Calculated properties

| crystal | space group | case | method | calculated VBM–CBM gap [eV] | lab value |
|---|---|---|---|---|---|
| Ta2Nb | P-3m1, no. 164 | with the lattice vectors of NbMo2 | LDA | 0.00 | - |
| Be2SeS | P-4m2 | - | HSE06@PBE | 3.35 | - |
| cubic CdF2 | - | external pressure of 3 GPa | GW (G0W0@PBE) | 5.55 | CdF2 (Fm-3m) at ambient pressure: band gap 8.0 eV (approximate value) |
| ScInN2 | R3m | - | HSE06 | 2.29 | - |
| AlRu | P-6m2, no. 187 | - | PBEsol | 0.00 | AlRu (Pm-3m): band gap 0 eV (metallic, no gap) |
| MgGeN2 | P3m1, no. 156 | biaxial ε∥ = +0.75%, (0001) plane | HSE06@PBE | 1.36 | MgGeN2 (Pna21): band gap 4.28 eV (film, optical transmittance) |
| PbTiO3 | P4mm | +1.5% biaxial strain in the (001) plane | GW (G0W0@PBEsol) | 3.40 | - |
| ZnSiN2 | R-3m, no. 166 | - | PBE | 2.34 | - |